{"formula": "2H-NbS2", "sg": "P63/mmc", "case": "Si substituting for S, 1 in 16", "xc": "SevenNet-l3i5 (machine-learned potential)", "remark": "doubtful: it includes the strain energy of another functional's geometry", "substitution energy [eV]": 2.0}
{"formula": "Cu₃MgBa₂Sb₄", "sg": "C222", "case": "platinum-for-copper substitution (4-fold site), 1 out of 9", "xc": "BEEF-vdW", "density of states within about 0.4 eV of the Fermi level [states/eV per atom]": 0.250}
{"formula": "ZnIr₃Y₂", "sg": "R-3m", "xc": "GGA-PBEsol", "density of states within about 0.4 eV of the Fermi level [states/eV per atom]": 0.733}
{"formula": "Cu₁₅Ni", "sg": "P-6m2", "case": "neutral oxygen interstitial defect, calculated in a cell of 48 atoms", "xc": "r²SCAN", "density of states within about 0.4 eV of the Fermi level [states/eV per atom]": 0.340}
{"formula": "Cd₅Mg₃S₆Se₂", "sg": "Cm", "case": "neutral magnesium vacancy (next to 3 S and 1 Se), 32-atom host supercell, chemical potentials taken from the elemental phases", "xc": "r²SCAN", "formation energy [eV]": 6.1}
{"formula": "Zn₃CuSc₃Si₂", "sg": "P31m", "case": "neutral antisite zinc on the silicon sublattice, 27-atom host supercell, chemical potentials taken from the elemental phases", "xc": "BEEF-vdW", "remark": "doubtful: it includes the strain energy of another functional's geometry", "formation energy [eV]": 1.0}
{"formula": "PtIr₂Ti₃", "sg": "P4/mmm", "case": "(101)-oriented surface, slab thickness = 11.1 Å", "xc": "SevenNet-l3i5 (machine-learned potential)", "surface energy [J/m2]": 1.7}
{"formula": "AlAg₅", "sg": "Cmmm", "case": "(010)-oriented surface, slab thickness = 12.1 Å", "xc": "r²SCAN", "mean distance to the nearest neighbour [Å]": 2.803, "distance between the film's outermost nuclei [Å]": 9.927, "shortest distance between two atoms [Å]": 2.771}
{"formula": "silver thiophosphate (Ag₃PS₄)", "sg": "Pmn2₁", "case": "indium-for-silver substitution (site 1 of 2), 1 out of 12", "xc": "TPSSh", "computed widest gap near the Fermi level [eV]": 2.239, "computed gap between filled and empty levels [eV]": 2.239, "experimental value": "undoped Ag3PS4 (Pmn21): optical gap = 2.43 eV (at room temperature, by diffuse reflectance)"}
{"formula": "Rh₈Ti", "sg": "I4/mmm", "xc": "GGA-PBEsol", "remark": "without LO-TO splitting", "highest zone-center phonon [cm-1]": 248}
{"formula": "Fe₄Nb₂Zr₂As₃P", "sg": "Pm", "xc": "LDA", "remark": "doubtful: it includes the strain energy of another functional's geometry", "formation energy [eV/atom]": -0.9}
{"formula": "Pt2PdNi4", "sg": "R3m", "case": "(11-20) surface, 6.6 Å film", "xc": "r²SCAN+rVV10", "work function [eV]": 4.7}
{"formula": "Ru2NiAl2", "sg": "I4mm", "xc": "PET-OMat-S (machine-learned potential)", "remark": "without LO-TO splitting", "highest zone-center phonon [cm-1]": 322}
{"formula": "NiCoCa₄O₆", "sg": "C2/m", "xc": "CHGNet 0.3.0 (machine-learned potential)", "volume [Å³/atom]": 13}
{"formula": "ordered Ga₀.₃₇₅Al₀.₆₂₅As", "sg": "Pmm2", "case": "neutral arsenic vacancy (site 5 of 6), calculated in a cell of 64 atoms", "xc": "HSE06", "computed widest gap near the Fermi level [eV]": 1.264, "computed gap between filled and empty levels [eV]": 0.000}
{"formula": "ZnCaO₂", "sg": "Pnma", "xc": "GGA-PBEsol", "remark": "doubtful", "hole mass (harmonic mean over directions) [m_e]": 1.282}